{"formula": "hexagonal dimanganese nitride", "sg": "P63/mmc, #194", "case": "ε_biax = +1.2% in the (0001) plane", "xc": "HSE12s", "remark": "without LO-TO splitting", "maximum zone-center phonon frequency (no LO-TO splitting) [cm⁻¹]": 644}
{"formula": "monoclinic Sr2TaNbF14", "sg": "Pm, #6", "case": "+1.5% biaxial (001) strain at constant perpendicular cell length", "xc": "r²SCAN", "remark": "without LO-TO splitting", "maximum zone-center phonon frequency (no LO-TO splitting) [cm⁻¹]": 651}
{"formula": "orthorhombic Mg4NiRh", "sg": "Cmmm, #65", "case": "ε_biax = -2% in the (010) plane", "xc": "PET-OMat-S (machine-learned potential)", "remark": "without LO-TO splitting", "maximum zone-center phonon frequency (no LO-TO splitting) [cm⁻¹]": 320}
{"formula": "monoclinic K2Pb2Se3", "sg": "C2/m, #12", "xc": "PET-OMat-S (machine-learned potential)", "remark": "without LO-TO splitting", "maximum zone-center phonon frequency (no LO-TO splitting) [cm⁻¹]": 150}
{"formula": "tetragonal GeSi3", "sg": "I-42d, #122", "case": "+3% [100] uniaxial strain, lateral dimensions fixed", "experiment": "Si0.75Ge0.25 (diamond-type random alloy, Fd-3m): highest zone-centre phonon = 502 cm⁻¹ (film, 300 K, Raman scattering)", "xc": "GFN1-xTB (tight binding)", "remark": "without LO-TO splitting", "maximum zone-center phonon frequency (no LO-TO splitting) [cm⁻¹]": 410}
{"formula": "tetragonal MnGaSi", "sg": "I4/mmm, #139", "case": "ε_biax = +1% in the (001) plane", "xc": "GGA-PBEsol", "remark": "without LO-TO splitting", "maximum zone-center phonon frequency (no LO-TO splitting) [cm⁻¹]": 457}
{"formula": "cubic boron arsenide", "case": "+2% biaxial (110) strain at constant perpendicular cell length", "experiment": "unstrained BAs (zinc blende, F-43m): highest zone-centre phonon = 698 cm⁻¹ (single crystal, 294 K, Raman spectroscopy)", "xc": "r²SCAN", "remark": "without LO-TO splitting", "maximum zone-center phonon frequency (no LO-TO splitting) [cm⁻¹]": 683}
{"formula": "Ti2N2O", "sg": "C2/m", "xc": "GGA-PBEsol", "remark": "without LO-TO splitting", "maximum zone-center phonon frequency (no LO-TO splitting) [cm⁻¹]": 684}
{"formula": "RbMgSbBr6", "sg": "P312", "xc": "GGA-PBEsol", "remark": "without LO-TO splitting", "maximum zone-center phonon frequency (no LO-TO splitting) [cm⁻¹]": 249}
{"formula": "tetragonal Au5Cu3", "sg": "P4/mmm, #123", "xc": "GGA-PBEsol", "remark": "without LO-TO splitting", "maximum zone-center phonon frequency (no LO-TO splitting) [cm⁻¹]": 202}
{"formula": "trigonal CaOsRuO6", "sg": "P312, #149", "xc": "MACE-MPA-0 (machine-learned potential)", "remark": "without LO-TO splitting", "maximum zone-center phonon frequency (no LO-TO splitting) [cm⁻¹]": 583}
{"formula": "hexagonal Nb4TaCN4", "sg": "P-6m2, #187", "xc": "HSE", "remark": "without LO-TO splitting", "maximum zone-center phonon frequency (no LO-TO splitting) [cm⁻¹]": 689}